First-principles data

orthorhombic LaYO3 (space group Pnma), started as Pna21 by LDA (remark: doubtful: it includes the strain energy of another functional's geometry) → formation energy per atom -3.76 eV per atom
monoclinic MoSn<sub>2</sub>S<sub>3</sub>Se<sub>3</sub> (space group Cm, #8) by rev-vdW-DF2 → formation energy per atom -0.42 eV per atom
Ge2TiSnO6 (space group P4mm) by PBE (remark: doubtful: it includes the strain energy of another functional's geometry) → formation energy per atom -1.65 eV per atom
trigonal TaMoSe<sub>3</sub>Te (space group P3m1, #156) by PET-MAD-S 1.6 (machine-learned potential) (remark: doubtful: it includes the strain energy of another functional's geometry) → formation energy per atom -0.66 eV per atom
tetragonal Ba<sub>3</sub>Pb<sub>2</sub>O<sub>7</sub> (space group I4/mmm, #139) by AM05 → formation energy per atom -1.89 eV per atom
Li2PbNP (space group P4/mmm) by PET-OMAD-S (machine-learned potential) → formation energy per atom -0.02 eV per atom
cubic Fe<sub>3</sub>AlH (space group Pm-3m, #221) by PBEsol → formation energy per atom -0.21 eV per atom
BiTaTe2Se2 (space group P3m1) by LDA (remark: doubtful: it includes the strain energy of another functional's geometry) → formation energy per atom -0.24 eV per atom
orthorhombic InGa<sub>2</sub>Sb<sub>3</sub> (space group Imm2, #44) by PBE → formation energy per atom -0.14 eV per atom
orthorhombic PbB<sub>2</sub>CGe (space group Ima2, #46) by MACE-MPA-0 (machine-learned potential) → formation energy per atom 0.48 eV per atom
tetragonal CaSnZr<sub>2</sub>Se<sub>6</sub> (space group P4/mmm, #123) by SevenNet-l3i5 (machine-learned potential) → formation energy per atom -0.93 eV per atom
trigonal PbSiN<sub>2</sub> (space group P3m1, #156) by optB88-vdW → formation energy per atom -0.28 eV per atom
InSrH3 (space group Pm-3m) by PET-OMat-S (machine-learned potential) → formation energy per atom 0.06 eV per atom
cubic YB<sub>6</sub> (space group Pm-3m, #221) by SevenNet-l3i5 (machine-learned potential) → formation energy per atom -0.41 eV per atom
β-HgS (space group F-43m, #216) by PBEsol → formation energy per atom -0.18 eV per atom; vs measured: formation enthalpy -54 kJ/mol, or -0.28 eV/atom (β, cubic)
rhombohedral AgNO<sub>3</sub> (space group R3m, #160) by rSCAN → formation energy per atom -0.28 eV per atom; vs measured: AgNO3 (Pbca): formation enthalpy -123.1 kJ/mol (298 K)
hexagonal ZnIn<sub>2</sub>SnO<sub>6</sub> (space group P-6m2, #187) by PBEsol → formation energy per atom -1.47 eV per atom
monoclinic Sn<sub>3</sub>PtTe<sub>8</sub> (space group C2/m, #12) by LDA → formation energy per atom -0.19 eV per atom
WC-type HfS (space group P-6m2, #187) by r2SCAN → formation energy per atom -1.72 eV per atom
CsAu3SbCl (space group P3m1) by PET-MAD-S 1.6+D3(BJ) (machine-learned potential) (remark: doubtful: it relaxed to a cell whose proportions differ from the given one's by over 8%) → formation energy per atom -0.36 eV per atom
rhombohedral perovskite KNbO<sub>3</sub>, relaxed from R3c by PBEsol → formation energy per atom -2.60 eV per atom; vs measured: KNbO3 (orthorhombic perovskite, Amm2): formation enthalpy -1336 kJ/mol, or -2.769 eV/atom (powder, 298 K, oxide melt solution calorimetry with thermochemical cycle)
tetragonal RbSr<sub>3</sub>AsSe<sub>2</sub> (space group P4/mmm, #123) by r2SCAN → formation energy per atom -1.52 eV per atom
monoclinic HfZrO<sub>4</sub> (space group Pc, #7) by rSCAN (remark: doubtful: it includes the strain energy of another functional's geometry) → formation energy per atom -3.86 eV per atom
tetragonal TiSe<sub>2</sub> (space group P4<sub>2</sub>/nmc, #137) by PBEsol → formation energy per atom -0.79 eV per atom